Calculated properties

We ran HSE06@PBE on AgAsF4 (Cmmm, orthorhombic) (constrained to the AgSbF4 lattice) and found that its computed min. direct gap is 3.514 eV.
We ran hybrid DFT (HSE06) on ScInN2 (P4/mmm) (-0.5% uniaxial strain along [100]) and found that its computed min. direct gap is 2.082 eV.
When β-cesium chloride (at a pressure of 3 GPa) is calculated with GW (G0W0@LDA), the computed min. direct gap is 7.720 eV. As measured, CsCl (Pm-3m) at ambient pressure has a band gap of 8.1 eV.
We ran PBE0@PBE on BN (P-6m2) and found that its computed min. direct gap is 6.525 eV. Measurements on BN (hexagonal (layered), P63/mmc) find a smallest direct gap of 6.42 eV (film, 300 K, photocurrent excitation spectroscopy).
When elpasolite CLLC (Fm-3m, cubic) (at a pressure of 3 GPa) is calculated with PBEsol+D3(BJ), the computed min. direct gap is 4.757 eV.
When rutile-type silica is calculated with PBE0, the computed min. direct gap is 8.351 eV. Experimentally, it has an optical gap of 8.75 eV (single crystal, 290 K, optical absorption threshold).
We ran HSE06@PBE on Li8HfO6 (R-3, rhombohedral) (+2% strain applied along the [0001] axis) and found that its computed min. direct gap is 7.109 eV.
When LiBiSeTe (Pmn21, orthorhombic) (uniaxial strain ∥ [001]: +3%, transverse dimensions constant) is calculated with DFT (LDA), the computed min. direct gap is 0.992 eV.
We ran PBEsol0 on BaPbTi2O6 (Pmm2, orthorhombic) and found that its computed min. direct gap is 4.114 eV.
When GaSc3O6 (R3, rhombohedral) (ε_biax = -0.5% in the (0001) plane) is calculated with DFT (r2SCAN), the computed min. direct gap is 4.998 eV.
We ran hybrid DFT (HSE06) on orthorhombic CaCl2 (Pnnm) and found that its computed min. direct gap is 7.119 eV. In the lab, CaCl2 (Pnnm) shows a band gap of 10.5 eV (single crystal, XPS and quantum yield).
We ran GLLB-SC on ordered WSe0.25Te1.75 (P3m1, trigonal) and found that its computed min. direct gap is 0.853 eV.
When GeZrO4 (Cmmm, orthorhombic) (+2% strain applied along the [010] axis) is calculated with PBE0@PBE, the computed min. direct gap is 3.979 eV.
When ZrSSe (P3m1, trigonal) is calculated with PBE0, the computed min. direct gap is 2.645 eV.
When ordered Cs0.5Rb0.5CaI3 (P4/mmm, tetragonal) is calculated with HSE06@PBE, the computed min. direct gap is 4.838 eV.
When ordered Mg0.25Cd0.25Zn0.5Te (P3m1, trigonal) is calculated with r2SCAN+D3(BJ), the computed min. direct gap is 1.529 eV.
We ran vdW-DF-cx on a sheet of BiSbTe3 and found that its computed min. direct gap is 1.109 eV.
When WMoS3Se (Cm) (+3% biaxial strain in the (100) plane, other dimensions held) is calculated with HSE06@PBE, the computed min. direct gap is 1.536 eV.
We ran hybrid DFT (HSE06) on SrSc2HfO6 (R32, rhombohedral) and found that its computed min. direct gap is 4.470 eV.
We ran DFT (r2SCAN) on Na2BiSbO6 (R3) (+1% biaxial strain in the (0001) plane, other dimensions held) and found that its computed min. direct gap is 2.117 eV.
We ran SCAN on cubic PbZrO3 (Pm-3m) and found that its computed min. direct gap is 2.738 eV.
We ran DFT (r2SCAN) on A-type lanthanum oxide ([1-100]–[11-20] shear strain: +2.25%) and found that its computed min. direct gap is 4.363 eV. In the lab, La2O3 (C-form, Ia-3) shows an optical gap of 5.6 eV (film, onset of strong absorption, UV absorption edge).
We ran HSE03 on ordered Sr0.5Ca0.5TiO3 (Cmmm, orthorhombic) (+2% biaxial strain parallel to (001), zero out-of-plane strain) and found that its computed min. direct gap is 3.275 eV.
We ran HSE06@PBE on ordered Hf0.75Zr0.25O2 (P-4m2, tetragonal) and found that its computed min. direct gap is 6.396 eV.
When InAl2N3 (P3m1, trigonal) is calculated with HSE06@PBE, the computed min. direct gap is 2.186 eV.
We ran PBE+D3(BJ) on MgZn2O3 (Cmc21, orthorhombic) (+3% biaxial strain parallel to (001), zero out-of-plane strain) and found that its computed min. direct gap is 1.427 eV. Experimentally, MgZn2O3 (alloy, P63mc) has a band gap of 3.99 eV (film, optical transmission).
When ordered Sn0.25Ge0.75Te (C2/m, monoclinic) (-2.4% strain applied along the [100] axis) is calculated with PBE0 (remark: doubtful: the k-points may have missed a band edge, or a crossing of bands), the computed min. direct gap is 0.502 eV.
We ran GW (G0W0@PBE) on Al3P2As (P3m1, trigonal) ([11-20]–[1-100] shear strain: +1.12%) and found that its computed min. direct gap is 3.218 eV.
When a free-standing 2D crystal of tin disulfide (in-plane strain: +1.5%, biaxial) is calculated with HSE06@PBE, the computed min. direct gap is 2.697 eV.
We ran HSE06@PBE on cubic strontium fluoride (ε_biax = +2.4% in the (110) plane) and found that its computed min. direct gap is 8.982 eV.
We ran HSE06@PBE on NaLaZr2O6 (Imm2, orthorhombic) and found that its computed min. direct gap is 5.755 eV.
We ran HSE06+D3(BJ) on ordered Mg0.25Cd0.5Hg0.25Te (Cm, monoclinic) (uniaxial strain ∥ [001]: +2.4%, transverse dimensions constant) and found that its computed min. direct gap is 1.405 eV.